crystal & symmetry & system & functional & remark & cell volume per atom [A^3/atom] & observed \\
\hline
MgPbSnTe$_3$ & P3m1 & - & PET-OMat-S (machine-learned potential) & - & 31.7 & - \\
CdHgS$_2$ & R3m & under biaxial strain of +0.75% in the (10$\bar{1}$0) plane & SevenNet-l3i5 (machine-learned potential) & - & 26.9 & - \\
PdF2-type nickel fluoride & Pa$\bar{3}$ & - & PET-OMat-S (machine-learned potential) & - & 10.5 & NiF2 (P42/mnm): volume = 11.11 Å³/atom (diffraction) \\
3R β-CuCNS & - & under biaxial strain of -1% in the (10$\bar{1}$0) plane & DFT-PBEsol & - & 16.4 & unstrained CuCNS (Pbca): volume = 16.53 Å³/atom (diffraction) \\
Sb$_4$Ta$_2$O$_{11}$ & P$\bar{1}$ & under biaxial strain of +1.5% in the (001) plane & DFT-r2SCAN & - & 15.0 & - \\
NaCuS & P6$_3$/mmc & - & DFT-r2SCAN & - & 17.6 & - \\
Mn$_2$CuAu$_3$ & Cmmm & - & PET-OMat-S (machine-learned potential) & doubtful: it relaxed to a cell whose proportions differ from the given one's by over 8% & 16.0 & - \\
CO2 & P42/mnm & started as P42/mnm & r²SCAN+rVV10 & doubtful & 13.5 & CO2 (Pa-3): volume = 14.82 Å³/atom (150 K, diffraction) \\
C$_{13}$H$_{10}$N$_4$Se$_5$ & C2 & - & r²SCAN+D3(BJ)-ATM & - & 12.6 & - \\
BaSr$_2$MgTe$_4$ & P$\bar{1}$ & - & DFT-r2SCAN & - & 36.4 & - \\
Ba$_2$Pt$_3$CuSn$_4$ & P$\bar{4}$m2 & - & DFT-HSE06 & - & 24.0 & - \\
Al$_4$Ni$_3$Ag & P$\bar{4}$m2 & - & MACE-MPA-0 (machine-learned potential) & - & 13.5 & - \\
barium metaniobate (BaNb$_2$O$_6$) & Pbcn & - & DFT-PBEsol & - & 14.4 & BaNb2O6 (P21/c): volume = 13.86 Å³/atom (diffraction) \\
In$_4$Ta$_2$O$_{11}$ & P$\bar{1}$ & - & DFT-r2SCAN & - & 12.6 & - \\
Ce2O2Te & I4/mmm & - & DFT-r2SCAN & - & 21.3 & volume = 21.38 Å³/atom (diffraction) \\
Ti$_5$RuFe$_4$ & P4/mmm & - & SevenNet-0 (machine-learned potential) & - & 13.2 & - \\
In$_4$Al$_2$N$_3$As$_3$ & P3m1 & - & DFT-r2SCAN & - & 19.7 & - \\
Al$_8$SiCN$_4$S$_2$ & Amm2 & - & DFT-PBEsol & - & 13.8 & - \\
Ba5Sb2OSe & P4/mmm & - & DFT-PBEsol & - & 36.3 & - \\
AgAu3Al4O8 & Imm2 & - & DFT-PBEsol & - & 11.0 & - \\
Al4GaN4As & I-4m2 & +1.5% uniaxial strain along [001] & r²SCAN+rVV10 & - & 12.5 & - \\
LaScH$_2$I$_4$ & C2/m & - & r²SCAN+D3(BJ) & - & 26.9 & - \\
La2InSi2 & C2/m & - & DFT-PBEsol & - & 24.8 & - \\
SrCuO$_6$I & P$\bar{3}$1c & - & DFT-r2SCAN & - & 13.7 & - \\